Computed values

## Mg2CdZn2Se5 in Imm2, no. 44
hybrid DFT (HSE06) results
calculated band-gap energy: 2.63 eV

## NbSe4 in P-1, no. 2
hybrid DFT (HSE06) results
calculated band-gap energy: 0.57 eV

## Tb2CI2 in P-3m1, no. 164
hybrid DFT (HSE06) results
remark: 4f levels left out
calculated band-gap energy: 0.97 eV

## Co3GaAl3 in R-3m
DFT (r2SCAN) results
calculated band-gap energy: 0.00 eV

## BaHgSnS4 in Ama2, no. 40
hybrid DFT (HSE06) results
calculated band-gap energy: 2.93 eV
observed: band gap 2.77 eV (powder)

## Ag3SnTe3 in R-3, no. 148
hybrid DFT (HSE06) results
calculated band-gap energy: 0.99 eV

## Pb3Ti2O7 in I4/mmm, no. 139
hybrid DFT (HSE06) results
calculated band-gap energy: 2.65 eV

## TmMn2 in P6_3/mmc, no. 194
DFT (r2SCAN) results
remark: 4f levels left out
calculated band-gap energy: 0.00 eV

## Mn6FeRh in P4/mmm
DFT (r2SCAN) results
calculated band-gap energy: 0.00 eV

## In4SnSe8 in R3m, no. 160
r²SCAN+rVV10 results
calculated band-gap energy: 0.13 eV

## CsTlSiSe3 in C2/m, no. 12
hybrid DFT (HSE06) results
calculated band-gap energy: 2.72 eV

## ScMo2O6 in P2_1/c, no. 14
hybrid DFT (HSE06) results
calculated band-gap energy: 0.61 eV

## Ba2MgTeO6 in Fm-3m
hybrid DFT (HSE06) results
calculated band-gap energy: 4.10 eV

## Cu2BeGeS4 in I-4
r²SCANh results
calculated band-gap energy: 2.09 eV

## alpha-alumina
hybrid DFT (HSE06) results
calculated band-gap energy: 8.10 eV
observed: band gap 8.8 eV (α, 300 K)

## GaSbSe3 in Pnma, no. 62
G0W0 with spin-orbit coupling results
calculated band-gap energy: 1.52 eV

## Ca3Ge2O7 in Cmc21
hybrid DFT (HSE06) results
calculated band-gap energy: 4.53 eV

## K3Au3Sb2 in R-3m, no. 166
rev-vdW-DF2 results
calculated band-gap energy: 0.96 eV

## Ba2CrNbO6 in P63/mmc
hybrid DFT (HSE06) results
calculated band-gap energy: 3.19 eV

## ZnMoN2 in P6_3/mmc, no. 194
hybrid DFT (HSE06) results
calculated band-gap energy: 0.98 eV

## N2S3O in Cc
DD-r²SCANH results
calculated band-gap energy: 4.15 eV

## Cu2InBS4 in I-4, no. 82
hybrid DFT (HSE06) results
calculated band-gap energy: 2.46 eV

## CuRhSnS4 in Imma
hybrid DFT (HSE06) results
calculated band-gap energy: 1.56 eV

## CuPtF6 in P-1, no. 2
hybrid DFT (HSE06) results
calculated band-gap energy: 3.53 eV

## ZnAlAsS in R3m, no. 160
hybrid DFT (HSE06) results
calculated band-gap energy: 2.30 eV

## KAgZrTe3 in P21/m
r²SCAN+rVV10 results
calculated band-gap energy: 0.26 eV

## skutterudite Sn3Ir2S3 in R-3
G0W0 with spin-orbit coupling results
calculated band-gap energy: 1.33 eV

## Sc3Ni4Si4 in Immm
r²SCAN+rVV10 results
calculated band-gap energy: 0.00 eV

## CaHfBr6 in P-31m, no. 162
hybrid DFT (HSE06) results
calculated band-gap energy: 3.88 eV

## LaNb2Ge2 in I4/mmm
DFT (PBEsol) results
calculated band-gap energy: 0.00 eV

## Ba2Nb5O9 in P4/mmm, no. 123
DFT (r2SCAN) results
calculated band-gap energy: 0.00 eV

## aluminum iodate (Al(IO3)3) in P6_3, no. 173
hybrid DFT (HSE06) results
calculated band-gap energy: 5.07 eV